Task: estimate the the study of adsorption in HSE06 (starting from r2SCAN+rVV10's structures) result for the orthorhombic As$_{2}$BRb$_{3}$(0 1 1) surface in Immm (slab: large).
Answer: HSE06 ΔE$_{ads}$(H) 1.11 eV

Experiment gives Bi2O3 (P-421c) a volume of 16.91 Å³/atom (diffraction).
Task: estimate the DFT (r2SCAN) result for cubic Bi$_{2}$O$_{3}$ (bismuth sesquioxide) in Fd$\bar{3}$m.
Answer: volume per atom 18.1 Å³ per atom

Task: estimate the r2SCAN+rVV10 result for monoclinic Cl$_{4}$Ga$_{2}$Zn in P2$_{1}$/c.
Answer: density ρ 3.06 g/cm3 and cohesive energy (E$_{coh}$) 2.89 eV per atom

Task: estimate the DFT (r2SCAN) result for monoclinic BaO$_{4}$SiSr in P2$_{1}$/c.
Answer: volume per atom 14.8 Å³ per atom

Task: estimate the r2SCAN+U result for Fe8TiO14 in R3.
Answer: magnetic moment per atom 0.29 μB per atom

Task: estimate the DFT (r2SCAN) result for the trigonal Al$_{4}$C$_{4}$Hf(0001) surface in P$\bar{3}$m1.
Answer: specific surface energy 1.18 J m⁻²

Q: What does DFT (r2SCAN) give for tetragonal Ca$_{3}$Cu$_{4}$N$_{4}$Sr in P$\bar{4}$2m?
A: The density ρ is 4.57 g/cm3, the energy above the convex hull of competing phases is 13 meV per atom and the cohesive energy (E$_{coh}$) is 4.18 eV per atom.

Task: estimate the optB86b-vdW result for SbSe2 in C2/m.
Answer: density ρ 5.72 g/cm3 and energy above the convex hull of competing phases 0 meV per atom